Calculated properties

formula; symmetry; system; theory; remark; result; experiment
Hf3P2S3; No. 189; (0001)-plane biaxial strain: -4.5%; PET-MAD-S 1.6 (machine-learned potential); -; V/N 18 Å3/atom; -
LaNbO4; I41/a; +3% biaxial strain in the (001) plane; DFT-PBEsol; -; "unit cell dimension a 5.534 Å; unit-cell parameter c 11.23 Å; density 5.714 g/cm³; ⟨dNN⟩ 1.975 Å; min. La–1NN distance 2.474 Å; distance from La to its farthest first-shell neighbor 2.572 Å"; unstrained LaNbO4 (monoclinic, C2/c): density = 5.906 g/cm³ (powder, X-ray density, XRD unit cell)
ordered W0.25Mo0.75S2; No. 44; (010)-plane biaxial strain: -0.5%; GFN1-xTB (tight binding); doubtful: it relaxed to a cell whose proportions differ from the given one's by over 8%; "hole effective mass (harmonic mean over directions) 0.975 m₀; energy relative to the unstrained structure 0.545 meV atom⁻¹; mean in-plane stress (negative in compression) -1.011 GPa"; -
W4FeNiB4; C2/m; -; DFT (LDA); doubtful: it includes the strain energy of another functional's geometry; formation energy from the elements -0.5 eV atom⁻¹; -
Ti3TaO8; No. 10; -; DFT-r2SCAN; -; net magnetic moment μ 0.1 μB/atom; -
CaZn3O4; No. 38; (010)-plane biaxial strain: -2%; DFT-r2SCAN; -; V/N 13 Å3/atom; -
ordered ScIn0.5Ga0.5O3; No. 146; shear strain of +1.5% between the [0001] and [11-20] directions; DFT (LDA); -; calculated direct gap Eg,dir 3.855 eV; -
L10 CoPt; No. 123; treated as non-magnetic; DFT-PBEsol; -; DOS within ~0.4 eV of EF 2.188 states/eV per atom; -
V2NbMoO8; Cmmm; -2% biaxial strain in the (100) plane; DFT-PBE; -; "unit cell dimension a 6.677 Å; cell parameter along the b axis 6.628 Å; unit-cell parameter c 5.703 Å; density 5.510 g/cm³; ⟨dNN⟩ 1.938 Å; min. O–1NN distance 1.904 Å"; -
AgInV2O6; No. 123; 8 GPa; DFT-PBE; -; calculated energy gap 0.0 eV; -
FeRu; No. 123; -; MACE-MPA-0 (machine-learned potential); without LO-TO splitting; highest-frequency Γ mode without LO–TO splitting 159 cm-1; -
CoCuAl4; No. 123; lattice fixed to that of IrCuAl4; WC; -; calculated energy gap 0.0 eV; -
ordered Ta0.5Nb0.5MoP2; No. 156; shear strain of +5.4% between the [1-100] and [0001] directions; DFT-PBE; -; "DOS within ~0.2 eV of EF 0.460 states/eV per atom; energy relative to the unstrained structure 24.79 meV atom⁻¹; shear component of the stress tensor 9.577 GPa"; -
Ca3NiReSe7; No. 107; 3 GPa; DFT-PBEsol; -; DOS within ~0.4 eV of EF 0.537 states/eV per atom; -
ordered In0.25Sc0.5Ga0.25N; No. 119; shear strain of +3% between the [100] and [001] directions; DFT-PBE; -; "energy relative to the unstrained structure 3.610 meV atom⁻¹; shear component of the stress tensor 4.036 GPa"; -
CuMg; No. 221; shear strain of +2.25% between the [001] and [110] directions; PET-OMat-S (machine-learned potential); -; "energy relative to the unstrained structure 1.456 meV atom⁻¹; shear component of the stress tensor 1.336 GPa"; -
ordered Zr0.25Ti0.75O2; No. 21; (010)-plane biaxial strain: -1.5%; LDA+U; -; V/N 12 Å3/atom; -
CaFeCO2; P4/mmm; -; DFT-PBE; -; "DOS within ~0.2 eV of EF 0.346 states/eV per atom; spin polarization ratio near the Fermi energy -5.22 %; highest spin moment of any atom 2.086 μB"; -
TiSiO4; No. 166; -; SevenNet-0+D3(BJ) (machine-learned potential); -; bulk modulus 114 GPa; -
LiAlHf2O6; No. 25; -; DFT-PBE; -; V/N 13 Å3/atom; -
CuInS2; No. 160; -; DFT-PBE; doubtful: it includes the strain energy of another functional's geometry; formation energy from the elements -0.4 eV atom⁻¹; CuInS2 (I-42d): formation enthalpy = -221.7 kJ/mol
V4CN3; No. 221; under uniaxial strain of -2.4% in the [001] direction; DFT-PBEsol; -; "DOS within ~0.2 eV of EF 0.705 states/eV per atom; σ (uniaxial, tension positive) -19.03 GPa"; -
BiTeI; -; sheet; DFT-r2SCAN; doubtful; CBM depth below vacuum 4.0 eV; -
CsSb; No. 216; -; PET-OMat-S (machine-learned potential); -; energy per atom referenced to the P212121 structure 902.1 meV atom⁻¹; -
zinc-blende PbTe; No. 216; -; DFT-PBEsol; doubtful: it includes the strain energy of another functional's geometry; ΔE relative to the B1 phase 278.5 meV atom⁻¹; -
TaGaP; P-62m; -; DFT-PBEsol; -; V/N 15 Å3/atom; -
WRuO4; No. 65; (001) plane strained biaxially by +2.4%, remaining dimensions unchanged; DFT-r2SCAN; -; calculated energy gap 0.0 eV; -
ordered Al0.75Ga0.25N; No. 221; (001)-plane biaxial strain: +0.75%; HSE06@PBE; -; calculated direct gap Eg,dir 3.114 eV; Al0.75Ga0.25N (alloy, wurtzite, P63mc): band gap = 5.25 eV (film, 300 K, deep-UV photoluminescence)
GaAlNP; No. 160; 10 GPa; WC; -; V/N 14 Å3/atom; -
Mg2CdWSe6; Imm2; -; DFT (LDA); without LO-TO splitting; highest-frequency Γ mode without LO–TO splitting 302 cm-1; -
SnSe; -; sheet; DFT (LDA); -; calculated direct gap Eg,dir 0.646 eV; -
FeVO4; No. 22; lattice fixed to that of FeNbO4; DFT-r2SCAN; -; net magnetic moment μ 0.0 μB/atom; -